crystal & space group & system & experiment & theory & remark & result \\
\hline
Br1 Lu3 O4 & P4/mmm & - & - & r2SCAN meta-GGA & - & formation energy per atom -3.44 eV atom⁻¹ \\
Sr1 Zn2 & Cmmm & - & Sr1 Zn2 (Imma): volume 24.28 Å³/atom (diffraction) & r2SCAN meta-GGA & doubtful: the cell's symmetry or starting geometry may have kept it from a lower structure & volume per atom 25.0 A^3/atom \\
La1 Si1 Zn1 & P6$_{3}$/mmc & - & - & HSE06 hybrid DFT & - & softest optical mode frequency at q = 0 (negative if unstable) 106.3 cm⁻¹ \\
rock-salt ScS & - & uniaxial [110] strain of +2.4% & unstrained ScS (Fm-3m): band gap 0 eV (metallic, no gap) & DFT (PBEsol) & - & calculated band gap 0.00 eV \\